First-principles data

Crystal, Symmetry, System, Functional, Remark, Result, measured
Sr2ZrNbO6, "P4/mmm, tetragonal", at 12 GPa, GGA-PBEsol, -, density of states N(E) averaged over approximately EF ± 0.2 eV 0.192 states/eV per atom, -
CuFe, "P-6m2, hexagonal", on the lattice of NiFe, GGA-PBE, -, density of states N(E) averaged over approximately EF ± 0.2 eV 0.812 states/eV per atom; mean magnitude of the group velocity on the Fermi surface 3.623 10⁵ m/s; spin polarisation in the vicinity of the Fermi level -33.01 %; largest local spin magnetic moment μ_spin 2.187 Bohr magnetons, "unstrained Fe0.5Cu0.5 (alloy, Fm-3m): ordered moment 2.35 μB (for Fe, low-temperature saturation magnetization)"
Nb2Cr2CN, P4mm, -, GGA-PBEsol, -, density of states N(E) averaged over approximately EF ± 0.2 eV 0.430 states/eV per atom; directionally averaged bare plasma frequency 5.334 eV; intraband plasma frequency ωp (E ∥ ab) 6.085 eV; unscreened plasma frequency along c 3.360 eV; orientation-averaged ρλ product 10.03 10⁻¹⁶ Ω m²; (ρλ)_ab 7.888 10⁻¹⁶ Ω m², -
Ga2SbCl, P-6m2, -, TPSS, -, density of states N(E) averaged over approximately EF ± 0.2 eV 0.240 states/eV per atom, -
Li3Cu3PAs, "P3m1, trigonal", "+2% uniaxial strain along [1-100], other dimensions held", GGA-PBEsol, -, density of states N(E) averaged over approximately EF ± 0.2 eV 0.059 states/eV per atom; strain energy per atom 1.571 meV atom⁻¹; tension-positive uniaxial stress 1.764 GPa, -
Na3In, "I4/mmm, tetragonal", -, WC, -, density of states N(E) averaged over approximately EF ± 0.2 eV 0.550 states/eV per atom; mean magnitude of the group velocity on the Fermi surface 5.728 10⁵ m/s, -
MgCu2-type ZrV2, -, "-3.6% biaxial strain in the (001) plane, other dimensions held", r2SCAN+rVV10, -, density of states N(E) averaged over approximately EF ± 0.2 eV 1.623 states/eV per atom; strain energy per atom 44.20 meV atom⁻¹; mean in-plane stress (negative in compression) -12.97 GPa, -
ZrMoN2, "P-6m2, hexagonal", -, GGA-PBE, -, density of states N(E) averaged over approximately EF ± 0.2 eV 0.256 states/eV per atom; mean magnitude of the group velocity on the Fermi surface 2.214 10⁵ m/s, -
titanium(III) nitride, -, "+2% biaxial strain in the (110) plane, other dimensions held", GGA-PBEsol, -, density of states N(E) averaged over approximately EF ± 0.2 eV 0.427 states/eV per atom; mean magnitude of the group velocity on the Fermi surface 6.967 10⁵ m/s; strain energy per atom 14.85 meV atom⁻¹; mean in-plane stress (negative in compression) 13.27 GPa, -
AlBi2FeO6, "C2/m, monoclinic", -, r²SCAN, -, density of states N(E) averaged over approximately EF ± 0.2 eV 0.252 states/eV per atom; spin polarisation in the vicinity of the Fermi level -52.15 %; largest local spin magnetic moment μ_spin 2.364 Bohr magnetons, -
iridium, -, -, PW91, -, density of states N(E) averaged over approximately EF ± 0.2 eV 0.943 states/eV per atom; mean magnitude of the group velocity on the Fermi surface 7.739 10⁵ m/s, -
BaGd, "Pm-3m, cubic", -, GGA-PBE, doubtful, density of states N(E) averaged over approximately EF ± 0.2 eV 2.385 states/eV per atom; spin polarisation in the vicinity of the Fermi level -32.73 %, -
Ga3Li, "Pm-3m, cubic", on the lattice of Ga3Ge, WC, doubtful, density of states N(E) averaged over approximately EF ± 0.2 eV 0.453 states/eV per atom; mean magnitude of the group velocity on the Fermi surface 10.18 10⁵ m/s, -
VTa2NbN4, "P3m1, trigonal", at 4.5 GPa, r²SCAN, -, density of states N(E) averaged over approximately EF ± 0.2 eV 0.306 states/eV per atom, -
CoNiB2, "Amm2, orthorhombic", +3% biaxial strain in the (001) plane, LDA, -, density of states N(E) averaged over approximately EF ± 0.2 eV 0.540 states/eV per atom; mean magnitude of the group velocity on the Fermi surface 3.132 10⁵ m/s, -
FeAs, P63/mmc, -, r²SCAN, not the ground state, density of states N(E) averaged over approximately EF ± 0.2 eV 1.268 states/eV per atom; mean magnitude of the group velocity on the Fermi surface 2.294 10⁵ m/s; spin polarisation in the vicinity of the Fermi level -65.97 %; largest local spin magnetic moment μ_spin 2.607 Bohr magnetons, "FeAs (MnP type, Pnma): ordered moment 0.5 μB (for Fe, double helix magnetic order)"